* orthorhombic Rb$_{2}$Au$_{2}$SeTe(010) surface in Amm2, no. 38, 14.0 Å slab: HSE06 (remark: doubtful: the cells may differ in a second way, such as a distortion that only some of them made, so their differences needn't come from the stated change) ionization potential (IP) 4.91 eV
* orthorhombic TlOCl in Pmmn, no. 59, two-dimensional (2D) nanosheet, 2 monolayers: vdW-DF3-opt2 ionization potential (IP) 7.63 eV
* trigonal CdZn$_{3}$S$_{2}$Te$_{2}$(11$\bar{2}$0) surface in P3m1, no. 156, 4.1 Å slab: PBEsol ionization potential (IP) 5.74 eV
* AgGaP2Se6 in P-31c, sheet, 2 layers: optPBE-vdW ionization potential (IP) 5.66 eV
* monoclinic In$_{5}$P$_{3}$As$_{2}$(100) surface in C2, no. 5, 18.8 Å slab: HSE06 ionization potential (IP) 4.71 eV
* hexagonal NaBC(11$\bar{2}$0) surface in P6$_{3}$/mmc, no. 194, 8.4 Å slab: r2SCAN ionization potential (IP) 3.16 eV
* La2PAs in P4/mmm, (110) surface, 9.1 Å film: r2SCAN ionization potential (IP) 3.81 eV
* Tl2ZrSe3 in P21/m, (010) surface, 6.0 Å film: r2SCAN+rVV10 ionization potential (IP) 5.54 eV
* monoclinic SnGeBi$_{4}$Te$_{8}$ in P2/m, no. 10, two-dimensional (2D) nanosheet, 1L: HSEsol ionization potential (IP) 5.23 eV
* rutile MgF$_{2}$(110) surface, 16.4 Å slab: r2SCAN ionization potential (IP) 9.29 eV
* CdHgS2 in Pna21, (100) surface, 3.6 Å film: LDA ionization potential (IP) 5.76 eV
* orthorhombic TeO$_{2}$(010) surface in Ima2, no. 46, 13.1 Å slab: MS1 ionization potential (IP) 6.98 eV
* CuGaSTe in Cc, (010) surface, 12.0 Å film: HSE12s ionization potential (IP) 5.89 eV
* hexagonal BN, two-dimensional (2D) nanosheet, 5 monolayers: rev-vdW-DF2 ionization potential (IP) 6.03 eV
* ZrSe2I2, sheet: HSE06 ionization potential (IP) 6.40 eV
* orthorhombic CaPb$_{4}$S$_{5}$(001) surface in Immm, no. 71, 10.4 Å slab: HSEsol ionization potential (IP) 4.71 eV
* MgScGa, slab model of the (110) surface, thickness of about 9 Å, with substitution of the outermost Sc by Lu: PBEsol ionization potential (IP) 3.51 eV
* trigonal ScBN$_{2}$(11$\bar{2}$0) surface in P3m1, no. 156, 9.1 Å slab: PBEsol ionization potential (IP) 2.62 eV
* MgTi$_{3}$O$_{6}$, slab model of the (11$\bar{2}$0) surface, ~8 Å thick, indexed on the ordered crystal's axes: HISS ionization potential (IP) 4.71 eV
* TiO2 in Pnma, (001) surface, 4.5 Å film: WC ionization potential (IP) 6.28 eV [experimental value: TiO2 (P42/mnm): ionisation energy = 7.36 eV (single crystal, (001) face, photoelectron spectroscopy)]
* Ga4SiO8 in C2/m, (001) surface, 7.5 Å film: r2SCAN+D3(BJ) ionization potential (IP) 6.93 eV
* scrutinyite (PbO$_{2}$), (010) face, 11.9 Å slab: LDA ionization potential (IP) 7.31 eV
* orthorhombic YWN$_{3}$(100) surface in Ama2, no. 40, 7.5 Å slab: LDA ionization potential (IP) 4.58 eV
* monoclinic HgPtCl$_{6}$ in C2/m, no. 12, two-dimensional (2D) nanosheet, 3 monolayers: SCAN+rVV10 ionization potential (IP) 7.00 eV
* monoclinic Ga$_{2}$AlAs$_{3}$(010) surface in Cc, no. 9, 10.4 Å slab: PBEsol ionization potential (IP) 5.07 eV
* monoclinic Hf$_{4}$ZrSe$_{10}$ in C2/m, no. 12, two-dimensional (2D) nanosheet, 1L: r2SCAN+D3(BJ)-ATM ionization potential (IP) 5.87 eV
* Li3LaAs2, (10-10) film, about 11 Å thick, with Ag for the outermost Li: PBEsol ionization potential (IP) 4.87 eV
* trigonal Ga$_{3}$BN$_{2}$P$_{2}$(11$\bar{2}$0) surface in P3m1, no. 156, 5.0 Å slab: HSE06 ionization potential (IP) 5.84 eV
* Mn2SnF6 in P-31m, (11-20) surface, 11.1 Å film: LDA ionization potential (IP) 5.32 eV
* Sn4PtS9Se in Cm, sheet, 1 layer: HSE06+D3(BJ) (remark: doubtful) ionization potential (IP) 7.13 eV
* Cd3SSeTe in P63mc, hexagonal, (10-10) facet, 7.5 Å slab: HSE06 ionization potential (IP) 5.73 eV
* tetragonal SrScSb(100) surface in P4/nmm, no. 129, 9.0 Å slab: MGGAC ionization potential (IP) 3.45 eV